{"compound": "HfZr2VN4", "space_group": "Cm", "system": "ε_[100] = -1.5%, uniaxial", "method": "r²SCAN", "density of states within about 0.4 eV of the Fermi level [states/eV per atom]": 0.266, "largest spin moment on one atom [μB]": 1.830, "energy relative to the unstrained cell [meV/atom]": 3.214, "uniaxial stress, positive in tension [GPa]": -6.013}
{"compound": "AgCu2AsTe4", "space_group": "I-42m", "method": "GGA-PBEsol", "density of states within about 0.2 eV of the Fermi level [states/eV per atom]": 0.306}
{"compound": "La6Co2Ni", "space_group": "P-31m", "method": "r²SCAN", "lattice constant a [Å]": 7.033, "lattice constant c [Å]": 6.685, "density [g/cm³]": 5.856, "mean distance to the nearest neighbour [Å]": 2.764}
{"compound": "CrO2", "space_group": "R3m", "system": "in the MoO2 lattice", "method": "TASK", "density of states within about 0.2 eV of the Fermi level [states/eV per atom]": 0.316, "mean Fermi velocity [10⁵ m/s]": 2.312}
{"compound": "MoCo3NiSi7", "space_group": "Pmm2", "method": "PET-OMat-S (machine-learned potential)", "shear modulus (Hill average) [GPa]": 66.66, "Young's modulus (Hill average) [GPa]": 176.0, "Poisson's ratio (Hill average)": 0.320, "longitudinal speed of sound in a polycrystal [km/s]": 6.781, "transverse speed of sound in a polycrystal [km/s]": 3.486, "elastic Debye temperature [K]": 490.3}
{"compound": "LuMn6Se8", "space_group": "Fm-3m", "method": "PET-OMat-S (machine-learned potential)", "remark": "not the ground state", "lowest optical phonon at the zone centre (negative if imaginary) [cm⁻¹]": 25.28}
{"compound": "SbNbO4", "space_group": "C2/c", "method": "AM05", "theoretical smallest direct gap [eV]": 2.253, "lab value": "SbNbO4 (Pna21): band gap 3.1 eV (powder, diffuse reflectance)"}
{"compound": "ZnO", "space_group": "P3m1", "system": "ε_[11-20] = +2.4%, uniaxial", "method": "PET-MAD-S 1.6 (machine-learned potential)", "energy relative to the unstrained cell [meV/atom]": 2.406, "uniaxial stress, positive in tension [GPa]": 2.646}
{"compound": "In2B4PSb5", "space_group": "Cm", "method": "GGA-PBEsol", "formation energy [eV/atom]": 0.36}
{"compound": "Ba2TlPCl2", "space_group": "P-6m2", "system": "ε_[1-100] = -2.25%, uniaxial", "method": "rev-vdW-DF2", "theoretical smallest direct gap [eV]": 0.450}
{"compound": "VCuTe2", "space_group": "P2_1/m", "system": "parallel spin configuration", "method": "DFT-LDA", "theoretical band gap [eV]": 0.00}
{"compound": "BiN2F5", "space_group": "Immm", "method": "HSE06+D3", "remark": "doubtful: two programs disagree under rev-vdW-DF2", "volume [Å³/atom]": 18.4}
{"compound": "Cu4AlInS6", "space_group": "Cm", "system": "ε_[001] = +2%, uniaxial", "method": "HSE", "theoretical band gap [eV]": 0.00}
{"compound": "orthorhombic SrCuO2", "method": "GGA-PBEsol", "volume [Å³/atom]": 14.1}
{"compound": "IrCu11", "space_group": "P-62m", "method": "GGA-PBEsol", "formation energy [eV/atom]": 0.05}
{"compound": "C10H12N2O4", "space_group": "P-1", "method": "r²SCAN+D3(BJ)", "hole mass (harmonic mean over directions) [m_e]": 1.889}
{"compound": "RhCo2Ni", "space_group": "Pmm2", "system": "(001) plane strained biaxially by +1.5%, remaining dimensions unchanged", "method": "DFT-LDA", "density of states within about 0.2 eV of the Fermi level [states/eV per atom]": 1.136, "mean Fermi velocity [10⁵ m/s]": 2.648, "spin polarisation near the Fermi level [%]": -32.94, "largest spin moment on one atom [μB]": 1.664}
{"compound": "Mg2GaBiO6", "space_group": "R3", "method": "vdW-DF2", "formation energy [eV/atom]": -2.12}
{"compound": "h-BN", "system": "(0001) plane strained biaxially by -4.5%, remaining dimensions unchanged", "method": "GW (G0W0 from PBEsol)", "theoretical smallest direct gap [eV]": 5.687, "lab value": "BN (hexagonal (h-BN), P63/mmc): smallest direct gap 6.4 eV (film, 300 K, photocurrent spectroscopy)"}
{"compound": "CsKTeF6", "space_group": "P312", "method": "BEEF-vdW", "theoretical band gap [eV]": 4.17}
{"compound": "GeSb6S10", "space_group": "R-3m", "method": "rev-vdW-DF2", "volume [Å³/atom]": 23.8}
{"compound": "chalcopyrite ZnSnN2", "method": "vdW-DF-C09", "formation energy [eV/atom]": -0.26}
{"compound": "MgCo2Cd", "space_group": "P4/mmm", "method": "MACE-MPA-0 (machine-learned potential)", "remark": "not the ground state", "lowest optical phonon at the zone centre (negative if imaginary) [cm⁻¹]": -94.53}
{"compound": "BaAlTe2F", "space_group": "P4/mmm", "method": "DFT-LDA", "formation energy [eV/atom]": -1.62}
{"compound": "MgCd2Sc6Pb3", "space_group": "C2/m", "method": "GGA-PBEsol", "formation energy [eV/atom]": -0.36}
{"compound": "NbW2Ge2Si4", "space_group": "Fmm2", "method": "PET-OMat-S (machine-learned potential)", "shear modulus (Hill average) [GPa]": 136.8, "Young's modulus (Hill average) [GPa]": 328.5, "Poisson's ratio (Hill average)": 0.201, "longitudinal speed of sound in a polycrystal [km/s]": 6.347, "transverse speed of sound in a polycrystal [km/s]": 3.883, "elastic Debye temperature [K]": 522.1}
{"compound": "Mg2Cd3Se3Te2", "space_group": "R3m", "method": "r²SCAN", "electron effective mass [m_e]": 0.13}
{"compound": "D022 VPt3", "space_group": "I4/mmm", "method": "MS-PBEl", "magnetic moment [μB/atom]": 0.24, "lab value": "saturation moment per atom 0.025 μB (4.2 K, high-field magnetization to 150 kOe)"}
{"compound": "Li2TaNbO6", "space_group": "Imm2", "method": "mBEEF", "remark": "doubtful: it includes the strain energy of another functional's geometry", "formation energy [eV/atom]": -2.79}
{"compound": "Li2RhGa", "space_group": "F-43m", "system": "ε_biax = +1.2% in the (001) plane", "method": "PBEsol+DMFT", "largest lasting moment of a d shell in the paramagnet [μB]": 0.033, "largest instantaneous moment of a d shell [μB]": 1.089, "mass enhancement of the quasiparticles": 1.057}
{"compound": "Ca4Zr4O11", "space_group": "Amm2", "method": "HSE", "theoretical smallest direct gap [eV]": 1.311}
{"compound": "Fe3Co2", "space_group": "P-3m1", "system": "ε_biax = -1.5% in the (0001) plane", "method": "GGA-PBEsol", "volume [Å³/atom]": 12.0}